Calculated properties

crystal  symmetry  system  method  atomic volume [Å³ per atom]  measured
tetragonal Ti₅AgIn₄  P4/mmm  -  DFT-r2SCAN  19  -
hexagonal niobium monosulfide  P-6m2  -  SCAN  16  volume = 15.55 Å³/atom (diffraction)
orthorhombic Nb₃Co₄Ge₄  Immm  -  SevenNet-l3i5 (machine-learned potential)  14  -
diyttrium carbide electride  -  under biaxial strain of +0.75% in the (10-10) plane  DFT-r2SCAN  23  unstrained Y2C (R-3m): volume = 22.71 Å³/atom (diffraction)
monoclinic Cd₂HgZnTe₄  Pm  -  Stillinger-Weber (force field)  32  -
orthorhombic Rb₂MgIBr₃  Immm  at 1.5 gigapascals  DFT-r2SCAN  35  -
monoclinic Na₂CdPbO₄  P2/m  -  DFT-r2SCAN  13  -
tetragonal La₂Rh₄IrAs₃  P-4m2  -  DFT-r2SCAN  19  -
monoclinic CuSiS₂Se  C2/m  -  rev-vdW-DF2  21  -
rhombohedral Mo₅Ga₂C₃  R-3m  -  DFT-PBEsol  13  -
orthorhombic CaV₂S₄  Pnma  -  DFT-PBEsol  17  -
orthorhombic Cd₂Hg₂SeTe₃  Amm2  -  Stillinger-Weber (force field)  32  -
trigonal Zr₂TiS₂Se₄  P3m1  -  r²SCAN+D3(BJ)  23  -
tetragonal AgCu₂I₄  P-42m  under biaxial strain of +1% in the (110) plane  DFT-r2SCAN  33  -
trigonal MnIr₃Al₂  P-3m1  at 15 gigapascals  DFT-PBEsol  13  -
monoclinic C₂H₄N₂S₂  P2₁/c  at 4 gigapascals  rVV10  10  -
rhombohedral Ga₅Al₃As₈  R3m  -  DFT-r2SCAN  23  -
WRu2Ni3Al4  P4mm  +2% uniaxial strain along [110]  DFT-r2SCAN  13  -
monoclinic CuNi₃Sn₃  Cm  -  DFT-r2SCAN  17  -
tetragonal BaMnP  P4/nmm  -  DFT (LDA)  24  -
tetragonal Rb₂VSeCl₅  I4mm  -  DFT-r2SCAN  28  -
tetragonal Al₂PAs  P-4m2  -  PET-OMAD-S+D3(BJ) (machine-learned potential)  21  -
orthorhombic KLiNb₂O₆  Amm2  -  MS0  13  -
rhombohedral rubidium lead trichloride  R-3  under biaxial strain of -0.8% in the (11-20) plane  DFT-HSE06  37  -